Computed values

NiSi (Pmmn), Fe substituting for Ni, 1 in 16 by r2SCAN+rVV10 (remark: doubtful: it includes the strain energy of another functional's geometry) => substitution energy 0.5 eV
orthorhombic GdVO3, (001) surface, 7.9 Å film by r2SCAN+SOC (remark: not the ground state) => net magnetic moment 1.8 μB/atom
Nb3WRh4Ni8 (I4/mmm) by r2SCAN => density of states within about 0.4 eV of the Fermi level 0.789 states/eV per atom, energy of mixing from WRhNi2 and NbRhNi2 in the P4/mmm structure 4.023 meV/atom
Zr3FeN (Cmcm), (110) surface, 12.5 Å film by LDA (remark: doubtful: it includes the strain energy of another functional's geometry) => surface energy 2.2 J/m2
LaPd6Cu6 (C2/m), neutral Pd vacancy (site 2 of 3), 26-atom cell by PBEsol => density of states within about 0.4 eV of the Fermi level 0.331 states/eV per atom
zirconium disulfide (ZrS2) (Fd-3m), (001) surface, 12.9 Å film by HSE06 => ionization energy 6.4 eV; vs measured: ZrS2 (P-3m1): ionisation energy = 6.9 eV (single crystal, (001) face, photoemission threshold)
In2Ga3P3As2 (R3m), neutral Ga vacancy (V_Ga) (site 3 of 3), 40-atom cell, from the pure elements by PET-OMat-S (machine-learned potential) => formation energy 3.7 eV
SrTiSn3 (P63/mmc), (11-20) surface, 10.4 Å film by r2SCAN => calculated band gap 0.0 eV
Be2Si2As3P (Pm) by SevenNet-0 (machine-learned potential) => shear modulus (Hill average) 21.87 GPa, Young's modulus (Hill average) 59.14 GPa, highest zone-centre vibration of the computed cell 492.0 cm⁻¹, energy of mixing from BeSiP2 and BeSiAs2 in the Pmn21 structure 0.505 meV/atom, Poisson's ratio (Hill average) 0.352, longitudinal speed of sound in a polycrystal 5.101 km/s
L12 Pt3Ag, (311) surface, 3.6 Å film by SOGGA => work function 5.1 eV
Hf6SnC (R-3) by MS0 => density of states within about 0.2 eV of the Fermi level 0.656 states/eV per atom
Ge5S2SeTe2 (Cm) by PBEsol => formation energy -0.2 eV/atom
Fe6Co5Ni (P-3m1), (10-10) surface, 3.4 Å film by PBEsol (remark: doubtful: the result may have an error that comes from the set-up or the analysis) => largest spin moment on one atom 2.894 μB
ruthenium monosulfide (RuS) (P4/nmm), two-dimensional crystal, 1 layer by optB88-vdW => density of states within about 0.2 eV of the Fermi level 0.275 states/eV per atom
Sr2AuCu (P21/m), (010) surface, 8.9 Å film by r2SCAN => calculated band gap 0.0 eV
Ta3Ni (Pm-3n), neutral Ta vacancy (V_Ta), 32-atom cell, Ni-rich by SevenNet-l3i5 (machine-learned potential) => formation energy 1.9 eV